DFT results

When As2 Ga7 P4 Sb1 in R3m is calculated with PET-OMAD-S+D3(BJ) (machine-learned potential), the cell volume per atom is 21.3 Å3/atom.
When hexagonal iron germanide (spin-restricted) is calculated with PBE, the cell volume per atom is 14.1 Å3/atom. Experimentally, FeGe (P213) has a volume of 12.89 Å³/atom (diffraction).
We ran LDA on hafnium orthosilicate in Cmmm and found that its cell volume per atom is 10.0 Å3/atom. Measurements on HfSiO4 (I41/amd) find a volume of 10.73 Å³/atom (diffraction).
We ran PBE on a free-standing 2D crystal of Nb1 S4 W1 and found that its ΔHf is -0.97 eV per atom.
When zinc-blende aluminium phosphide in F-43m is calculated with GW (G0W0@PBE), the calculated E_gap is 2.39 eV. As measured, it has a band gap of 2.45 eV (300 K, indirect absorption edge).
When Ge1 Se1 Sn3 Te3 in R3m (ε_biax = -2% in the (0001) plane) is calculated with PBEsol, the E_strained − E_unstrained is 4.568 meV/atom and the average in-plane normal stress (+ tensile, − compressive) is -1.190 GPa.
We ran HSE06@PBE on antimony sulfobromide in Pnma (ε_biax = +1.5% in the (001) plane) and found that its calculated min. direct gap is 2.533 eV. In experiments on unstrained SbSBr (Pnma), the band gap is 2.2 eV (single crystal, photoconductivity spectrum).
We ran PBE+U on Bi4 Cd3 Gd2 in Cmce and found that its ΔHf is -0.24 eV per atom.
When Cl1 La1 Te1 in P4/nmm (-3.6% axial strain along [110] at fixed cross-section) is calculated with PBEsol, the calculated min. direct gap is 0.276 eV.
When Ca1 Cl1 F1 in F-43m is calculated with AM05, the cell volume per atom is 19.6 Å3/atom. In experiments on Ca1 Cl1 F1 (P4/nmm), the volume is 17.23 Å³/atom (diffraction).
When Cd2 Hg1 S4 Zn1 in P3m1 (P3m1 ordered phase, 30% dissimilar pairs) is calculated with Stillinger-Weber (force field), the G_Hill is 35.33 GPa, the VRH-averaged elastic modulus E is 91.22 GPa, the single-crystal elastic constant C11 is 124.5 GPa, the single-crystal elastic constant C12 is 48.61 GPa, the single-crystal elastic constant C13 is 45.36 GPa and the single-crystal elastic constant C33 is 127.5 GPa.
We ran HSEsol on a sheet of WMoS4 and found that its electron affinity χ is 3.87 eV.
We ran SevenNet-0 (machine-learned potential) on Si8 Sr3 Y1 in R32 and found that its cell volume per atom is 22.6 Å3/atom.
We ran SCAN on lutetium niobate in P-4m2 and found that its ΔHf is -3.29 eV per atom.
When Al1 As5 Ga7 P3 in Cm (-3% uniaxial strain parallel to [001]) is calculated with GFN1-xTB (tight binding), the E_strained − E_unstrained is 5.763 meV/atom and the tension-positive uniaxial stress is -2.666 GPa.
We ran PET-OMat-S (machine-learned potential) on C4 Ge1 Si6 Sn1 in P1 and found that its bulk elastic modulus is 133 GPa.
When calcite calcium carbonate (under +0.75% shear between [1-100] and [0001]) is calculated with r²SCAN (remark: doubtful), the harmonic mean of the directional hole effective masses is 2.648 mₑ.
We ran PBE on F2 In2 O5 Pb3 in I4/mmm (remark: doubtful; without LO-TO splitting) and found that its top zone-centre optical mode is 616 1/cm.
We ran PET-MAD-S 1.6 (machine-learned potential) on a sheet of PbSnS2 (-0.75% biaxial strain in its plane) and found that its E_strained − E_unstrained is 0.780 meV/atom and its mean in-plane 2D stress (positive = tensile) is -0.381 N/m.
We ran PBE on MgMnF4 in Cmmm (+2% uniaxial strain along [010]) and found that its magnetization M is 0.83 Bohr magnetons per atom.
When TaVO5 in P21/m (-3% uniaxial strain along [100]) is calculated with r²SCAN, the harmonic mean of the directional hole effective masses is 2.214 mₑ, the E_strained − E_unstrained is 11.48 meV/atom and the tension-positive uniaxial stress is -11.44 GPa.
We ran revPBE on half-Heusler MnAuSb (with the lattice vectors of MnPtSb) and found that its magnetization M is 1.53 Bohr magnetons per atom.
We ran PBE on N2 Ta1 Ti1 in Imm2 (Imm2 ordered phase, 75% dissimilar pairs) and found that its electronic density of states near the Fermi level (within about 0.4 eV) is 0.583 states/eV per atom and its energy per atom referenced to the Imm2-ordered phase with 62% unlike pairs is -7.598 meV/atom.
We ran rev-vdW-DF2 on CsOs2O6 in Fd-3m and found that its cell volume per atom is 14.6 Å3/atom.